Computed values

At the PBE level, the point defect Al(i)^0 in GaAl3B2N6 (Cm) (supercell of 36 atoms) shows a net spin moment of the cell of 1 μB and a largest spin moment on one atom of 0.183 μB. At the TPSS level, Pb substituting for Sn in δ-AuSn (P63/mmc) (1 in 16) (remark: doubtful) shows a density of states within about 0.4 eV of the Fermi level of 0.331 states/eV per atom. At the PBE+D3(BJ) level, As2Se3 (C2/m) shows a lattice constant a of 13.20 Å, a lattice constant b of 3.746 Å, a lattice constant c of 9.259 Å, a density of 5.642 g/cm³, a mean distance to the nearest neighbour of 2.538 Å and a β of the conventional cell of 96.11 °. Measurements on it find a = 13.37, b = 3.73, c = 9.31 Å (powder, diffraction, on the paper's own axes). Measurements on As2Se3 (amorphous, glass) find a density of 4.64 g/cm³. According to LDA, the point defect Zn(La)^0 in ZnLa2TiO6 (R-3) (30-atom supercell, elemental reference states) (remark: doubtful: it includes the strain energy of another functional's geometry) has a formation energy of 8.41 eV. At the r2SCAN level, W substituting for Ta (next to 6 C) in TaMoCN (P3m1) (1 in 8) shows a density of states within about 0.4 eV of the Fermi level of 0.310 states/eV per atom. According to PBEsol, CrB-type calcium monosilicide (Cmcm) has a density of states within about 0.2 eV of the Fermi level of 0.464 states/eV per atom. At the PBEsol level, the point defect Sn(As) in TaNbAsP (Imm2) (dopant: Sn, 11.1%) shows a lattice constant a of 3.355 Å, a lattice constant b of 3.431 Å, a lattice constant c of 11.45 Å, a mean distance from the doped site to its 6 nearest neighbours of 2.690 Å and a change in volume per atom of 1.140 %. At the PBEsol level, a (010) slab of FeNi3B4 (Amm2) (7.1 Å thick film) shows a mean distance to the nearest neighbour of 1.905 Å, a distance between the film's outermost nuclei of 6.619 Å and a shortest distance between two atoms of 1.673 Å.